[a hydrogen-like model (on r2SCAN's band mass)] Ba3Lu2O6 in No. 139, Li in an interstitial position (Li_i) (remark: a hydrogen-like estimate): donor depth below E_c = 0.03 eV, distance of the deepest charge transition level from the closer band edge = 0.03 eV
[RPA, on RPBE's structures] CNTaZr(001) slab in No. 123, sites: 1: RPA adsorption energy of H = -0.10 eV
[r²SCAN] BaPtZn in No. 194: E_form = -0.7 eV per atom
[r²SCAN] CoGa3 in No. 136: shear modulus of elasticity = 71 GPa, E-modulus = 175 GPa
[r²SCAN] BeCoTa4 in No. 97: shear modulus of elasticity = 86 GPa, E-modulus = 228 GPa
[HSE] Cl2GdI in No. 12: computed minimum direct band gap = 4.60 eV
[the study of a defect (r2SCAN, against HSE06's band edges)] Al7BN8 in No. 8, Se in an interstitial position (Se_i): defect formation energy for a midgap Fermi level, minimized over the allowed atomic chemical potentials = 5.45 eV, formation energy of the interstitial with the Fermi level at midgap, referenced to the pure element = 5.26 eV
[r2SCAN+rVV10] Nb2SSe2 in No. 11: cell volume per atom = 20 Å3/atom
[r²SCAN] ReO3-type uranic oxide: density = 6.69 g/cm3, E_hull (compound itself excluded from the hull) = 15 meV atom⁻¹, cohesive energy = 6.72 eV per atom; vs expt.: density 6.67 g/cm³ (δ, X-ray)
[HSE06 with spin-orbit coupling where it matters, averaged at 300 K, over all directions] BiCu3Te3 in No. 148: average hole effective mass (HSE06) = 0.18 m_e
[r²SCAN] Ba7HfTa8O16N8 in Pmm2: net magnetization = 0.0 Bohr magnetons per atom
[r²SCAN] CuAl2-type FeZr2, spin-paired calculation: cell volume per atom = 19 Å3/atom; vs expt.: FeZr2 (I4/mcm): volume 19.01 Å³/atom (diffraction)
[r2SCAN+rVV10] ZrSbSe in C2/m, neutral Zr vacancy, Zr-rich: energy of formation = 3.2 eV
[r²SCAN] AuTe2Y in No. 8: net magnetization = 0.0 Bohr magnetons per atom
[RPBE] N2ScTi(10-14) slab in No. 166: RPBE ΔE_ads(*H) = 0.57 eV, RPBE adsorption energy of OH = -0.679 eV, H adsorption energy minus OH adsorption energy (RPBE) = 1.25 eV
[r2SCAN+rVV10] Mg3S2Se in No. 164 (remark: no self-trapped carrier was found): self-trapped hole (STH) binding energy = 0.00 eV